First-principles data

## rhombohedral InCuSe2 (indium copper selenide) (No. 166), on the lattice of YCuSe2
DFT-PBEsol results
remark: without LO-TO splitting
ω_max(Γ): 290 cm-1
experiment: unstrained InCuSe2 (I-42d): highest zone-centre phonon 212 cm⁻¹ (unpolarised far-infrared reflectivity)

## MgCdHg2S4 (I-42m)
DFT-PBEsol results
cell volume per atom: 24.4 A^3/atom

## orthorhombic Mg-La compound MgLa2 (No. 63), +1% biaxial strain in the (001) plane, other dimensions held
DFT-r2SCAN results
mean distance to the closest neighbouring atom: 3.456 angstrom
minimum distance from La to its nearest neighbors: 3.443 angstrom
largest La–ligand distance in the first coordination shell: 4.204 angstrom

## hexagonal RbH (rubidium hydride) (No. 194)
DFT (LDA) results
cell volume per atom: 23.4 A^3/atom
experiment: RbH (Fm-3m): volume 27.50 Å³/atom (diffraction)

## monoclinic Cs2ScAlTe4 (cesium scandium aluminum telluride) (No. 5)
DFT-HSE06 results
cell volume per atom: 44.5 A^3/atom

## Y2TiNbSi2 (P-4m2)
DFT-HSE06 results
remark: doubtful: it includes the strain energy of another functional's geometry
E_f: -0.76 eV atom⁻¹

## orthorhombic ordered NaIn0.5Ga0.5H2 (No. 38), +0.8% uniaxial strain along [001]
DFT-HSE06 results
computed Eg (direct): 1.520 eV
E(ε) − E(0): 0.122 meV/atom
uniaxial stress σ (positive in tension): 0.293 GPa

## BaAuAs (P-6m2)
RPA@r2SCAN results
E_f: -1.00 eV atom⁻¹

## tetragonal LaAgSb (lanthanum silver antimonide) (No. 109)
DFT-r2SCAN results
ρ: 7.370 g/cc
mean distance to the closest neighbouring atom: 2.926 angstrom
lattice parameter a: 4.517 angstrom
c: 16.28 angstrom
average distance from the Ag site to its 3 nearest neighbors: 2.662 angstrom

## LiCuAl2Se4 (I-4)
PET-MAD-S 1.6 (machine-learned potential) results
bulk modulus B: 51 GPa

## cubic Zn3Te2Cl2 (No. 199)
PBEsol+D3 results
electron band mass: 0.49 m0

## trigonal PbSi3 (lead silicide) (No. 156)
rSCAN results
DOS within ~0.2 eV of EF: 0.133 states/eV per atom

## tetragonal Sn2C3 (tin carbide) (No. 119)
MACE-MPA-0 (machine-learned potential) results
lowest optical phonon frequency at Γ (imaginary shown as negative): -434.1 cm-1

## MgSnBr6 (R-3), -3% biaxial strain in the (0001) plane
r2SCAN+D3(BJ) results
cell volume per atom: 27.0 A^3/atom

## RhP (P63/mmc)
r2SCAN+SOC results
DOS within ~0.2 eV of EF: 0.566 states/eV per atom
Fermi-surface average of vF: 5.811 10⁵ m/s

## rock-salt indium monotelluride, -2% uniaxial strain along [111]
MS2 results
DOS within ~0.2 eV of EF: 0.450 states/eV per atom
Fermi-surface average of vF: 10.23 10⁵ m/s
E(ε) − E(0): 1.358 meV/atom
uniaxial stress σ (positive in tension): -0.649 GPa

## tetragonal K2ScH5 (potassium scandium hydride) (No. 123)
DFT-HSE06 results
computed Eg (direct): 3.665 eV
reciprocal of the direction-averaged inverse hole effective mass: 2.498 m0

## RuRh4Ti5 (P4/mmm)
DFT-PBEsol results
remark: without LO-TO splitting
ω_max(Γ): 295 cm-1

## cubic Zr3TiO (zirconium titanium oxide) (No. 221)
r2SCAN+D3(BJ) results
DOS within ~0.2 eV of EF: 0.803 states/eV per atom
unscreened plasma energy averaged over polarisation directions: 4.374 eV
(ρλ)_avg over directions: 10.71 10⁻¹⁶ Ω m²

## trigonal LaY2NO2 (No. 164)
DFT (LDA) results
computed band gap: 0.00 eV

## Ba2ZnO3 (Pnma), on the lattice of Sr2ZnO3
DFT-HSE06 results
remark: without LO-TO splitting
ω_max(Γ): 565 cm-1

## orthorhombic BrI (No. 63)
DFT (LDA) results
cell volume per atom: 32.6 A^3/atom

## RaPbTeO6 (P312)
DFT-r2SCAN results
εs: 10.7

## rhombohedral RbBe2BO3F2 (No. 155)
DFT-PBEsol results
lowest optical phonon frequency at Γ (imaginary shown as negative): 72.87 cm-1
Tr(κL)/3 at room temperature: 3.378 W/mK
in-plane (⊥ c) lattice thermal conductivity at room temperature: 4.559 W/mK
κL,c(300 K): 1.016 W/mK
average lattice thermal conductivity of the isotopically pure crystal at room temperature: 3.402 W/mK